DFT results

Q: What does r2SCAN+rVV10 give for the (0 0 1) Cu4 Ni3 surface (#12) (10.4 Å film) (remark: doubtful: it includes the strain energy of another functional's geometry)?
A: The surface energy is 2.4 J m⁻².

Task: estimate the PBEsol result for Ag1 F6 Te1 (#225).
Answer: calculated energy band gap 0.0 eV

Task: estimate the PBEsol result for the (0 0 1) Cu2 In2 Sn1 surface (#15) (8.6 Å film).
Answer: avg. NN distance r_NN 2.536 Å, slab thickness between the outermost nuclei 7.697 Å and minimum nearest-neighbour distance 2.369 Å

Q: What does HISS give for a film with its surfaces parallel to the (100) planes of Al2 Ba1 S4 (about 8 Å thick (on the ordered crystal's own axes))?
A: The electron affinity is 2.4 eV.

Q: What does HSE06+D3(BJ) give for S4 Ta1 W1 (#59)?
A: The calculated energy band gap is 0.0 eV.

Q: What does GFN1-xTB (tight binding) give for B1 InAs?
A: The elastic stiffness coefficient c11 is 281.9 GPa, the elastic stiffness coefficient c12 is 0.53 GPa and the elastic stiffness coefficient c44 is -8.50 GPa.

Q: What does r2SCAN give for As substituting for Ge (As_Ge) in Ge1 Ni2 P1 Y1 (#107) (1 in 5)?
A: The near-Fermi-level density of states (DOS, window half-width ≈ 0.4 eV) is 0.453 states/eV per atom.

Task: estimate the r2SCAN+D3(BJ) result for Au3 Pd4 Sn2 (#12) (remark: doubtful: it includes the strain energy of another functional's geometry).
Answer: enthalpy of formation -0.3 eV atom⁻¹

Q: What does r2SCAN give for the (0 1 0) Co1 La1 N3 surface (#12) (4.0 Å film)?
A: The surface energy is 0.7 J m⁻².

Task: estimate the mTASK result for an ultrathin sheet of S1 Se1 W1 (#58) (1 layer).
Answer: calculated minimum direct band gap 1.918 eV
As measured, S1 Se1 W1 (alloy, P63/mmc) has an optical gap of 1.77 eV (1 layer, micro-photoluminescence peak).

Task: estimate the HSE06 result for Cd2 F5 K1 (#71).
Answer: calculated widest band gap in the vicinity of the Fermi level 5.465 eV and calculated E_gap (HOMO-LUMO) 5.465 eV

Task: estimate the PBEsol result for the (1 0 0) Ba1 Ir1 Rh1 Si2 surface (#119) (6.1 Å film).
Answer: surface energy 1.5 J m⁻²

Task: estimate the vdW-DF3-opt1 result for the (0001) Au3 Cu3 Ga1 surface (#176) (4.5 Å film).
Answer: vacuum work function 5.1 eV

Task: estimate the r2SCAN+D3(BJ) result for the (010) surface of LaYO4 (Cm) (5.9 Å film).
Answer: electron affinity 1.0 eV

Q: What does r2SCAN give for a neutral Mg-site vacancy (V_Mg) (site 2 of 2) in Mg2 O6 Sn1 Zr1 (#146) (40-atom cell)?
A: The average nearest-neighbor outward relaxation at the defect site is 0.188 Å and the maximum change in position of a host atom is 0.241 Å.

Task: estimate the r2SCAN result for ordered AgAl0.75Ga0.25Te2 (#1).
Answer: electron effective mass m* 0.15 m0

Q: What does PBEsol give for Cs2 H6 Li1 Mn1 (#164)?
A: The elastic stiffness coefficient c13 is 1.09 GPa, the elastic stiffness coefficient c33 is 59.99 GPa, the elastic stiffness coefficient c44 is 6.39 GPa, the highest spin magnetic moment among all atomic sites is 2.051 μ_B and the VRH Poisson's ratio is 0.254.

Task: estimate the r2SCAN+rVV10 result for Ac8 Mg4 N1 Ni4 O23 (#99).
Answer: highest spin magnetic moment among all atomic sites 0.612 μ_B

Q: What does r2SCAN give for the (010) surface of LaYFe2CGe2 (Cm) (10.0 Å film) (remark: doubtful)?
A: The near-Fermi-level density of states (DOS, window half-width ≈ 0.2 eV) is 0.417 states/eV per atom, the degree of spin polarisation around E_F is 2.17 % and the highest spin magnetic moment among all atomic sites is 2.162 μ_B.

Q: What does r2SCAN give for C substituting for S (C_S) in Ge1 S2 (#137) (1 in 16) (remark: doubtful: it includes the strain energy of another functional's geometry)?
A: The substitution energy E_sub is 4.5 eV.

Q: What does HSE06 give for W substituting for Re (W_Re) in Cl10 K4 O1 Re2 (#69) (1 in 4) (remark: not the ground state; doubtful: the cells may be in different spin or electronic states, so their differences needn't come from the stated change)?
A: The calculated widest band gap in the vicinity of the Fermi level is 0.871 eV, the calculated E_gap (HOMO-LUMO) is 0.361 eV and the highest spin magnetic moment among all atomic sites is 1.302 μ_B.

Task: estimate the HSE06 result for the (11-20) ordered ZnS0.25Se0.5Te0.25 surface (#160) (6.0 Å film).
Answer: electron affinity 3.3 eV

Q: What does r2SCAN+SOC give for Pt1 Si1 Y2 (#11)?
A: The calculated energy band gap is 0.0 eV.

Q: What does r2SCAN give for Ga substituting for Nb (site 1 of 3) in Nb5Si3 (Fmmm) (1 in 20)?
A: The substitution energy E_sub is 2.2 eV.